intermetallic Fe8Au [Immm], alternating spin-up and spin-down (001) planes / HSE06 hybrid DFT / calculated band gap 0.00 eV
VFe2Ge (vanadium iron germanide) [I4/mmm] / PBEsol+DMFT / calculated band gap 0.00 eV
NbI5 [P-1] / GLLB-SC / calculated band gap 1.33 eV; vs measured: NbI5 (phase not stated): band gap = 1.0 eV
tantalum monophosphide [I4_1md], +3% equibiaxial strain in (100) / SCAN / calculated band gap 0.00 eV; vs measured: unstrained TaP (I41md): band gap = 0 eV (metallic, no gap)
C5H5Cl3Ti [P2_1/m], at 1.5 GPa / rVV10 / calculated band gap 2.33 eV
Ir4SiGe [Pmn21], +3.6% shear strain between [100] and [001] / GGA-PBEsol / calculated band gap 0.00 eV
intermetallic Ta5Ru [C2/m], -0.5% equibiaxial strain in (001) / BEEF-vdW / calculated band gap 0.00 eV
Ca2HfBiO6 (calcium hafnium bismuth oxide) [R3], +1% uniaxial deformation along [1-100] / WC / calculated band gap 0.00 eV
ordered Hf0.5Zr0.5TiVRu [P-4m2] / optB88-vdW / calculated band gap 0.00 eV
C2N2Te3 [Pnma], at 0.5 GPa / HSE06 hybrid DFT / calculated band gap 2.25 eV
intermetallic Cu2NiSn [P4/nmm], using the Ag2NiSn cell parameters / HSE06 hybrid DFT (remark: doubtful: it relaxed to a cell whose proportions differ from the given one's by over 8%) / calculated band gap 0.00 eV
SrMg2Pt4Si4 (strontium magnesium platinum silicide) [I-42m], at 5 GPa / rev-vdW-DF2 / calculated band gap 0.00 eV
Sc2S2Se [Immm], strained +3% in shear between [001] and [100] / DD-RSH-CAM / calculated band gap 2.39 eV
C15H30InN3O3S3 [P-1] / HSE12 / calculated band gap 5.29 eV
cobalt digermanide [C2/m], (001) biaxial strain, ε_∥ = +3%, ε_⊥ = 0 / DFT-LDA / calculated band gap 0.00 eV; vs measured: unstrained CoGe2 (phase not stated): band gap = 0 eV (metallic, no gap)
C12H8AgN5O3 [C2] / HSE06+D3 / calculated band gap 3.35 eV